Computed values

According to PBEsol+DMFT, tetragonal Fe$_3$Pd$_4$Ni (space group I4/mmm) has a largest long-lived d-shell local moment in the paramagnetic state of 2.819 μB and a largest instantaneous d-shell moment m$_{inst}$ of 2.952 μB. At the PET-OMat-S (machine-learned potential) level, monoclinic TaWAs$_2$ (space group P2$_1$/c) ((2,2) superlattice) shows a G$_H$ of 75.36 GPa, an isotropic Young's modulus in the Voigt–Reuss–Hill (VRH) scheme of 196.4 GPa, a polycrystalline Poisson's ratio ν (Hill average) of 0.303, a polycrystalline P-wave velocity of 4.647 km/s, a polycrystalline transverse sound velocity of 2.470 km/s and an elastic-constant Debye temperature T$_D$ of 317.7 K. According to DFT-HSE06, orthorhombic YZrCoNiAl (space group Pmm2) ((1,1) superlattice) (remark: doubtful: it includes the strain energy of another functional's geometry) has a formation energy per atom of -0.34 eV/atom. According to DFT-r2SCAN, tetragonal Hf$_2$Ni$_8$AgHg (space group P$\bar{4}$m2) ((1,1) superlattice) has a calculated bandgap of 0.00 eV. According to PBEsol+DMFT, trigonal Cr$_3$Fe$_3$N$_2$ (space group P321) ((1,1) superlattice) has a largest long-lived d-shell local moment in the paramagnetic state of 1.086 μB, a largest instantaneous d-shell moment m$_{inst}$ of 2.126 μB and a mass enhancement factor of 2.171. At the PET-OMAD-S (machine-learned potential) level, monoclinic AgAlGaS$_3$Br (space group Pm) ((2,2) superlattice) shows a bulk modulus B$_0$ of 34 GPa. At the rev-vdW-DF2 level, a sheet of PbZnSe2 (remark: doubtful) shows a conduction band minimum below the vacuum level of 2.90 eV. At the SevenNet-0+D3(BJ) (machine-learned potential) level, monoclinic YTaS$_4$ (space group P2/m) shows an atomic volume of 22.2 Å3/atom. At the PET-OMat-S (machine-learned potential) level, Co1 Ge2 Mo1 Ni1 Pd1 (space group P4mm, #99) ((1,1) superlattice) shows an atomic volume of 13.9 Å3/atom. At the r2SCAN+D3(BJ) level, 3R-tantalum(IV) selenide shows an atomic volume of 22.1 Å3/atom. As measured, TaSe2 (P63/mmc) has a volume of 21.58 Å³/atom (diffraction). According to DFT (LDA), a 2D form of Mn$_2$SSe$_2$ (two monolayers stacked with a 180° twist, selenium above sulfur) has a work function Φ of 5.25 eV. According to rMGGAC, monoclinic Cs$_2$CAs$_2$ (space group C2/m) has a calculated bandgap of 1.88 eV. According to DFT-r2SCAN, LiMgIr4Sn4 (space group P21/m) (2 + 2 superlattice) has a formation energy per atom of -0.35 eV/atom. At the BEEF-vdW level, trigonal NaCuMnTeSe (space group P3m1) ((2,2) superlattice) shows a net magnetization of 1.00 Bohr magnetons per atom. According to PBEsol+SOC, tetragonal MgCdCo$_2$Ni$_2$In$_2$ (space group P$\bar{4}$m2) ((1,1) superlattice) has an average DOS within approximately ±0.4 eV of the Fermi level of 0.731 states/eV per atom, a largest local spin magnetic moment μ$_{spin}$ of 0.411 μB and a magnitude of the largest atomic orbital magnetic moment of 0.041 μB. At the DFT-PBEsol level, monoclinic LaCN$_2$Cl (space group P2$_1$/m) shows an atomic volume of 15.5 Å3/atom. When LaCN2Cl (P21/m) is measured, the volume is 15.92 Å³/atom (diffraction). According to MS2, KBaP (space group F-43m) (remark: doubtful: it includes the strain energy of another functional's geometry) has a formation energy per atom of -0.77 eV/atom. According to MS-PBEl, monoclinic Al$_3$Ga$_3$N$_3$P$_2$As (space group Pm) ((1,1) superlattice) has a calculated bandgap of 0.00 eV. According to DFT-r2SCAN, tetragonal TlRbLi$_2$Se$_2$ (space group P4mm) has a CBM effective mass of 0.56 m0. According to BEEF-vdW, monoclinic HfTiO (space group P2/m) ((1,1) superlattice) has a formation energy per atom of -1.74 eV/atom. At the DFT (LDA) level, B19 WIr (space group Pmma) (remark: doubtful: it includes the strain energy of another functional's geometry) shows a formation energy per atom of -0.31 eV/atom. According to DFT-PBEsol, tetragonal CaCdSi$_2$O$_6$ (space group P4/mmm) ((1,1) superlattice) has a CBM effective mass of 0.57 m0. At the DFT-PBEsol level, trigonal HfNiAuAl (space group P$\bar{3}$m1) shows a formation energy per atom of -0.62 eV/atom. According to PET-OMat-S (machine-learned potential), AuZn3 (space group I4/mmm) has a stiffness matrix element C44 of 22.97 GPa, a max. Γ phonon freq. (computed cell) of 164.1 1/cm, a polycrystalline Poisson's ratio ν (Hill average) of 0.408, a polycrystalline P-wave velocity of 3.335 km/s, a polycrystalline transverse sound velocity of 1.317 km/s and an elastic-constant Debye temperature T$_D$ of 178.4 K. According to PET-MAD-S 1.6 (machine-learned potential), orthorhombic HgCu$_2$SbSe$_2$S$_2$ (space group Fmm2) ((1,1) superlattice) has a formation energy per atom of -0.21 eV/atom. At the DFT-PBEsol level, Cr (space group Im-3m) shows an average DOS within approximately ±0.4 eV of the Fermi level of 0.778 states/eV per atom. According to PET-MAD-S 1.6 (machine-learned potential), monoclinic HfZrGe$_4$ (space group C2/m) ((2,2) superlattice) has a G$_H$ of 68.60 GPa, an isotropic Young's modulus in the Voigt–Reuss–Hill (VRH) scheme of 168.6 GPa, a polycrystalline Poisson's ratio ν (Hill average) of 0.228, a polycrystalline P-wave velocity of 4.758 km/s, a polycrystalline transverse sound velocity of 2.823 km/s and an elastic-constant Debye temperature T$_D$ of 355.1 K. At the DFT (LDA) level, Ir3SiGe (space group P2/m) (1 + 1 superlattice) (remark: doubtful: it includes the strain energy of another functional's geometry) shows a formation energy per atom of -0.38 eV/atom. At the r2SCAN-L level, hexagonal Ti$_2$Sn (space group P6$_3$/mmc) shows an average DOS within approximately ±0.4 eV of the Fermi level of 0.888 states/eV per atom. At the DFT-r2SCAN level, monoclinic Ag$_2$ZnCdInGa (space group Pm) ((2,2) superlattice) (remark: doubtful: the cells may differ in a second way, such as a distortion that only some of them made, so their differences needn't come from the stated change) shows a theoretical density of 8.500 g cm⁻³, a mean NN distance of 2.784 Å, an average distance between Zn and its 12 nearest neighbours of 2.933 Å and an average distance between Cd and its 12 nearest neighbours of 3.083 Å. At the DFT-r2SCAN level, orthorhombic Cu$_5$Pt$_5$InPb (space group Pmm2) ((2,2) superlattice) shows a theoretical density of 14.99 g cm⁻³, a mean NN distance of 2.601 Å, a length of lattice vector a of 3.985 Å, a unit-cell edge length b of 11.72 Å, a c-axis length of 7.664 Å and an average distance between Pt and its 12 nearest neighbours of 2.801 Å. According to SG4, TaMo4 (space group I4/m) has an atomic volume of 15.8 Å3/atom.